Task: estimate the LDA (VWN) result for BaFeAsO<sub>6</sub> (space group P312) (remark: not the ground state; doubtful: the gap is so narrow that the bands may be crossed or inverted).
Answer: theoretical electronic band gap 0.1 eV

Q: What does HSE06+D3(BJ) give for 1T-VSe<sub>2</sub> (+1% uniaxial strain parallel to [0001])?
A: The theoretical electronic band gap is 0.0 eV.

Q: What does hybrid DFT (HSE06) give for V<sub>3</sub>As (space group Pm-3n) (in the V<sub>3</sub>P lattice)?
A: The theoretical electronic band gap is 0.0 eV.
Experiment gives unstrained V3As (A15, Pm-3n) a band gap of 0 eV (a metal, no gap).

Task: estimate the hybrid DFT (HSE06) result for ZrMoSi<sub>6</sub> (space group P4/mmm).
Answer: theoretical electronic band gap 0.0 eV

Task: estimate the MS0 result for Al<sub>3</sub>P<sub>2</sub>As (space group Imm2).
Answer: theoretical electronic band gap 2.0 eV

Q: What does rVV10 give for AsP3O4F4 (space group P1)?
A: The theoretical electronic band gap is 3.7 eV.

Q: What does hybrid DFT (HSE06) give for Sc3Pd2Zn3Si (space group P-62m)?
A: The theoretical electronic band gap is 0.0 eV.

Q: What does DFT (PBEsol) give for Ca<sub>3</sub>BiBrCl<sub>2</sub> (space group P4/mmm)?
A: The theoretical electronic band gap is 1.5 eV.

Q: What does hybrid DFT (HSE06) give for GaAl<sub>2</sub>As<sub>3</sub> (space group I-4m2) (-1% uniaxial strain parallel to [001])?
A: The theoretical electronic band gap is 2.0 eV.

Q: What does r²SCAN+SOC give for MgBi2O6 (space group P42/mnm) (-0.5% biaxial strain in the (001) plane)?
A: The theoretical electronic band gap is 0.2 eV.
In the lab, unstrained MgBi2O6 (trirutile, P42/mnm) shows a band gap of 1.66 eV (powder, UV-Vis diffuse reflectance).

Task: estimate the evGW0@r²SCAN result for Zn<sub>2</sub>SnSiSbP<sub>3</sub> (space group P1).
Answer: theoretical electronic band gap 1.6 eV

Task: estimate the hybrid DFT (HSE06) result for Mg<sub>2</sub>PbSnTe<sub>4</sub> (space group Pmm2).
Answer: theoretical electronic band gap 0.7 eV